Relaxed structures from a DFT study of O on F's site in CaF2 (Fm-3m)

They can include metastable forms and reference structures, such as a clean host or a free molecule. Learned potentials proposed many of the starting structures, and made any amorphous part.

A periodic cell (Ca20F39O, charge +2, atomic moments summing to 0.9 μB), relaxed in r2SCAN with forces of up to 0.17 eV/Å left:
60
Lattice="-2.7192 5.4383 8.1575 8.1575 5.4383 2.7192 -8.1575 5.4383 -2.7192" pbc="T T T"
F -4.302 6.796 -1.351
O -6.779 6.781 -1.332
Ca -2.636 2.662 -0.057
Ca -5.28 5.158 0.006
Ca -0.031 5.476 0.001
Ca -2.801 8.094 0.048
Ca -0.178 10.581 -0.005
F -6.815 6.774 0.444
F -1.423 4.141 1.302
F -4.003 3.975 1.383
F 1.363 4.11 1.35
F 4.153 4.156 1.408
F -4.204 6.729 1.374
F 1.362 6.803 1.354
F -1.438 9.427 1.407
F -4.087 9.534 1.363
F 1.353 9.467 1.356
F -1.394 6.795 1.458
Ca -0.168 2.963 2.706
Ca -2.77 5.472 2.747
Ca 2.75 5.481 2.707
Ca -5.38 8.239 2.725
Ca -2.691 10.914 2.714
Ca 0.001 8.123 2.774
F 4.178 6.785 4.031
F -9.532 9.567 4.045
F 1.341 4.016 4.082
F -1.412 4.179 4.1
F 1.407 6.774 4.084
F 7.009 6.778 4.062
F -4.078 6.87 4.068
F -6.782 9.54 4.08
F -1.38 9.543 4.06
F 1.369 9.546 4.105
F -4.087 9.593 4.068
F -4.088 12.244 4.074
F -1.291 12.313 4.072
F -1.327 6.844 4.35
Ca 0.075 5.398 5.433
Ca 2.743 8.146 5.437
Ca -2.787 8.251 5.402
Ca -0.072 10.847 5.418
Ca -5.478 10.912 5.431
Ca -2.744 13.582 5.427
F 1.323 12.287 6.524
F -6.73 9.441 6.747
F -3.924 6.731 6.774
F 1.265 6.88 6.794
F -1.336 9.44 6.773
F -4.073 9.534 6.777
F 4.081 9.528 6.793
F 1.421 9.631 6.76
F -4.185 12.219 6.834
F -1.408 12.214 6.783
F -1.336 6.77 7.845
Ca 2.78 10.921 8.114
Ca -0.003 13.567 8.095
Ca 0.184 8.429 8.158
F 1.405 12.244 9.407
F 4 9.41 9.479
